Calculated properties

According to rVV10, Eu₄PdCuZn₂ (No. 187) (remark: without LO-TO splitting) has an ω_max(Γ) of 204 cm^-1. At the hybrid DFT (HSE06) level, LaY4LuO9 (Cm) shows a theoretical direct gap E_g,dir of 5.539 eV. According to DFT (LDA), Ti₃MoIn₂ (No. 65) has a theoretical energy band gap of 0.00 eV. According to DFT (r2SCAN), HfTiAsB (No. 186) has a bulk modulus B of 150 GPa. According to DFT (PBEsol), TiSi₂O₆ (No. 5) (+2.4% [010] uniaxial strain) has a V/N of 15.1 Å³ per atom. According to DFT (r2SCAN), CsNaLiNiO2 (I-4m2) has a net magnetic moment μ of 0.17 μ_B/atom. According to DFT (r2SCAN), ordered AgGe₀.₅Si₀.₅Te₂ (No. 5) (remark: doubtful: a label or description may not fit the structure that was computed) has an energy per atom referenced to the Fmm2 atomic arrangement of 33.40 meV atom⁻¹. According to DFT (PBEsol), Cs₂YBiS₄ (No. 10) has a ΔE_f of -1.36 eV per atom. According to DFT (PBEsol), Pt7Ni4 (P-1) (+1% biaxial strain in the (010) plane) has a V/N of 13.7 Å³ per atom. According to SevenNet-l3i5 (machine-learned potential), Zr₄Ir₄FeCoNi₂Al₄ (No. 121) (biaxial ε_∥ = +1.5%, (001) plane) has an energy relative to the unstrained structure of 0.755 meV atom⁻¹ and a ⟨σ_∥⟩ (tension positive) of 0.388 GPa. According to optB88-vdW, FeCo₄Pt (No. 191) has a net magnetic moment μ of 1.62 μ_B/atom. At the DFT (LDA) level, Sc₂Si₄O₁₁ (No. 2) (under an applied pressure of 1.5 GPa) shows a V/N of 13.3 Å³ per atom. At the HISS+SOC level, ordered In₀.₅Ga₀.₅S₀.₅Te₀.₅ (No. 46) (under an applied pressure of 4.5 GPa) shows a theoretical energy band gap of 0.44 eV. According to hybrid DFT (HSE06), Sr2Ag2CuO2Se2 (I4/mmm) has a theoretical energy band gap of 0.00 eV. According to r²SCAN+D3(BJ), C₂₀H₈S₂ (No. 14) (under an applied pressure of 1.5 GPa) (remark: without LO-TO splitting) has an ω_max(Γ) of 3217 cm^-1. At the DFT (PBEsol) level, HfGeS₄ (No. 88) shows a theoretical energy band gap of 0.00 eV. According to LDA+U, NaPuCO₅ (No. 194) (+3.6% equibiaxial strain in (112̄0), other strain components zero) has a largest local spin magnetic moment μ_spin of 2.385 μB. At the MACE-MPA-0 (machine-learned potential) level, ordered PbGe₀.₇₅Sn₀.₂₅ (No. 35) (remark: doubtful: it relaxed to a cell whose proportions differ from the given one's by over 8%) shows a ΔE_f of 0.22 eV per atom. At the rev-vdW-DF2 level, SnO (I4/m) (-2.4% biaxial strain in the (100) plane) shows a V/N of 21.2 Å³ per atom. Experimentally, unstrained SnO (P4/nmm) has a volume of 17.46 Å³/atom (diffraction). At the MACE-MPA-0 (machine-learned potential) level, TaMn₂AlB₄ (No. 47) (remark: without LO-TO splitting) shows an ω_max(Γ) of 784 cm^-1. According to DFT (r2SCAN), ZnPb₄SeTe₄ (No. 44) has a V/N of 41.6 Å³ per atom. At the BLYP level, PtNi3Ge4 (Pm) (+4.5% uniaxial strain along [010]) (remark: doubtful: it relaxed to a cell whose proportions differ from the given one's by over 8%) shows an electronic DOS in a window of about ±0.2 eV centered on the Fermi energy of 0.522 states/eV per atom, an energy relative to the unstrained structure of -5.563 meV atom⁻¹ and a uniaxial normal stress (compression negative) of 0.427 GPa. At the WC level, CdHg₃PbSe₅ (No. 44) (remark: doubtful: it includes the strain energy of another functional's geometry) shows a ΔE_f of -0.31 eV per atom. At the DFT (PBEsol) level, MgAg₄Sn (No. 216) shows a ρ of 8.371 g/cm^3, an average nearest-neighbor distance ⟨d_NN⟩ of 2.873 Å, a length of lattice vector a of 7.696 Å and a mean distance between the magnesium site and the 16 closest atoms of 3.226 Å. According to DFT (r2SCAN), BaRh2Sb2 (I4/mmm) has a ΔE_f of -0.78 eV per atom. According to DFT (PBEsol), Ag₂TiTe₃ (No. 36) has a V/N of 30.0 Å³ per atom. According to MEAM (force field), Cu3Au-type PtNi₃ (-1.5% [110] uniaxial strain) has an energy relative to the unstrained structure of 2.188 meV atom⁻¹ and a uniaxial normal stress (compression negative) of -4.015 GPa. According to DFT (PBEsol), HfSn₃O₈ (No. 21) has a V/N of 13.8 Å³ per atom. According to DFT (PBEsol), CuIn₆Sb₂ (No. 189) (ordered, space group P6̄2m, 42% unlike pairs) has a V/N of 25.1 Å³ per atom. At the DFT (PBEsol) level, TiMnAu₆ (No. 12) shows a theoretical energy band gap of 0.00 eV. At the EAM (force field) level, Co₂Pt₂Ni₃ (No. 12) (+0.8% [010] uniaxial strain) shows an energy relative to the unstrained structure of 0.207 meV atom⁻¹ and a uniaxial normal stress (compression negative) of 0.727 GPa. According to SevenNet-0 (machine-learned potential), NbMo₃CN₃ (No. 156) (remark: without LO-TO splitting) has an ω_max(Γ) of 683 cm^-1.